{"compound": "orthorhombic CN₇Ti₈", "space_group": "#65", "system": "(001) biaxial strain, ε = +3%", "method": "DFT-r2SCAN", "d_max from C to its first coordination shell [Å]": 2.156, "strain perpendicular to the (001) plane [%]": -1.243}
{"compound": "In6PAs5", "space_group": "Cm", "method": "AM05", "remark": "doubtful: it includes the strain energy of another functional's geometry", "ΔH_f [eV atom⁻¹]": -0.21}
{"compound": "ilmenite-type GeO₃Zn", "method": "DFT-PBEsol", "m_e* [m_e]": 0.23}
{"compound": "orthorhombic FePd₃", "space_group": "#47", "method": "DFT-PBEsol", "remark": "without LO-TO splitting", "ω_max(Γ) [1/cm]": 224}
{"compound": "tetragonal Al₂RhRu", "space_group": "#123", "system": "uniaxially strained by -2% along [110]", "method": "DFT-PBE", "average transverse strain [%]": 0.544}
{"compound": "trigonal C₂NbSi", "space_group": "#156", "method": "DFT-PBEsol", "density of electronic states g(E) within roughly 0.2 eV on either side of the Fermi level [states/eV per atom]": 0.252}
{"compound": "orthorhombic Ba₂O₆ScTa", "space_group": "#25", "method": "DFT-PBE", "remark": "doubtful", "m_e* [m_e]": 0.62}
{"compound": "cubic Cd₃Pd", "space_group": "#221", "method": "WC", "remark": "doubtful", "mean carrier speed at the Fermi energy [10⁵ m/s]": 12.20}
{"compound": "cubic AlNi", "space_group": "#198", "method": "EAM (force field)", "volume per atom [A^3/atom]": 12.0, "experimental value": "AlNi (Pm-3m): volume = 11.96 Å³/atom (diffraction)"}
{"compound": "Ge5SiC2", "space_group": "R3m", "system": "+2% biaxial strain in the (0001) plane, other dimensions held", "method": "AM05", "remark": "doubtful", "density of electronic states g(E) within roughly 0.2 eV on either side of the Fermi level [states/eV per atom]": 0.061}
{"compound": "AuSn2", "space_group": "Pbca", "system": "+1.5% biaxial strain in the (001) plane", "method": "PET-MAD-S 1.6 (machine-learned potential)", "strain energy [meV atom⁻¹]": 2.533, "mean in-plane stress σ_∥ (positive = tensile) [GPa]": 1.144}
{"compound": "trigonal CaMoO₆Zr", "space_group": "#149", "method": "DFT-PBE", "volume per atom [A^3/atom]": 13.9}
{"compound": "HfZrN2", "space_group": "P4/mmm", "method": "RPBE", "remark": "doubtful: it includes the strain energy of another functional's geometry", "ΔH_f [eV atom⁻¹]": -1.51}
{"compound": "rhombohedral As₂MgSn", "space_group": "#160", "system": "uniaxially strained by -3% along [0001]", "method": "DFT-PBEsol", "remark": "doubtful", "density of electronic states g(E) within roughly 0.2 eV on either side of the Fermi level [states/eV per atom]": 0.065}
{"compound": "monoclinic CdGeI₄", "space_group": "#6", "system": "uniaxially strained by -1.5% along [010]", "method": "vdW-DF-C09", "calculated lowest direct bandgap [eV]": 2.217}
{"compound": "B2 AgMg", "method": "PET-OMAD-S (machine-learned potential)", "Hill-averaged shear modulus G_H [GPa]": 27.13, "Young's modulus E in the Hill approximation [GPa]": 71.72, "C11 [GPa]": 80.30, "C12 [GPa]": 60.40, "C44 [GPa]": 51.66, "Poisson's ratio (Voigt–Reuss–Hill average)": 0.322, "experimental value": "C11 = 83.8 GPa (beta', single crystal, 300 K), C12 = 59.3 GPa (beta', single crystal, 77 K), C44 = 49.4 GPa (beta', single crystal, 200 K)"}
{"compound": "GaP", "method": "vdW-DF2", "volume per atom [A^3/atom]": 22.7, "experimental value": "volume = 20.24 Å³/atom (diffraction)"}
{"compound": "tetragonal CdSe₂Sn", "space_group": "#115", "method": "LAK", "remark": "doubtful: it includes the strain energy of another functional's geometry", "ΔH_f [eV atom⁻¹]": -0.41}
{"compound": "tetragonal Al₂As₃Ga₂P", "space_group": "#115", "system": "(001) biaxial strain, ε = -1%", "method": "r²SCAN+D3(BJ)-ATM", "average ε_∞": 9.285, "n_avg (long-wavelength limit, mean over directions)": 3.047}
{"compound": "BiSc6AlN8", "space_group": "Pmm2", "method": "DFT-PBE", "volume per atom [A^3/atom]": 11.9}
{"compound": "monoclinic CoFe₃O₁₆P₄", "space_group": "#6", "method": "PBE+U", "lattice constant a [Å]": 4.871, "unit-cell edge length b [Å]": 5.915, "lattice parameter c [Å]": 9.899, "lattice parameter β (conventional cell) [°]": 90.60}
{"compound": "fct CoPt", "method": "MACE-MPA-0 (machine-learned potential)", "bulk elastic modulus [GPa]": 237}
{"compound": "monoclinic Li2ZrO3", "space_group": "C2/c", "system": "-3% biaxial strain in the (001) plane", "method": "MACE-MPA-0+D3(BJ) (machine-learned potential)", "strain energy [meV atom⁻¹]": 14.69, "mean in-plane stress σ_∥ (positive = tensile) [GPa]": -8.279}
{"compound": "Ta2NbSi6", "space_group": "C222", "system": "+1% biaxial strain in the (001) plane", "method": "DFT-r2SCAN", "d_max from Si to its first coordination shell [Å]": 2.873, "strain perpendicular to the (001) plane [%]": -0.333}
{"compound": "HfOS", "space_group": "P213", "method": "DFT-PBE", "C44 [GPa]": 58.93, "Poisson's ratio (Voigt–Reuss–Hill average)": 0.321, "longitudinal wave speed c_L in a polycrystal [km s⁻¹]": 5.216, "shear sound speed (polycrystalline) [km s⁻¹]": 2.677, "Debye temperature from elastic constants [K]": 358.3}
{"compound": "monoclinic HfN₄Nb₂Ti", "space_group": "#10", "system": "(001) biaxial strain, ε = -0.75%", "method": "PET-MAD-S 1.6 (machine-learned potential)", "volume per atom [A^3/atom]": 10.6}
{"compound": "monoclinic CaCdO₆Si₂", "space_group": "#15", "system": "with the lattice vectors of CaZnSi₂O₆", "method": "DFT-PBEsol", "static dielectric constant ε_0": 8.5}
{"compound": "Si5GeN8", "space_group": "Pm", "method": "SevenNet-0 (machine-learned potential)", "ΔH_f [eV atom⁻¹]": -0.97}
{"compound": "hexagonal C₂NbSb", "space_group": "#186", "method": "DFT (LDA)", "remark": "doubtful: it relaxed to a cell whose proportions differ from the given one's by over 8%", "ΔH_f [eV atom⁻¹]": 0.80}
{"compound": "pyrochlore Ge₂In₂O₇", "system": "+2.4% [111] uniaxial strain, lateral dimensions fixed", "method": "MACE-MPA-0 (machine-learned potential)", "strain energy [meV atom⁻¹]": 5.071, "σ_uniaxial (tensile > 0) [GPa]": 5.792}
{"compound": "HfZr2TiO8", "space_group": "Amm2", "method": "DFT-PBE", "calculated lowest direct bandgap [eV]": 2.871}
{"compound": "tetragonal N₃Ti₂Zr", "space_group": "#139", "system": "uniaxially strained by -3% along [100]", "method": "DFT-PBE", "density of electronic states g(E) within roughly 0.2 eV on either side of the Fermi level [states/eV per atom]": 0.368}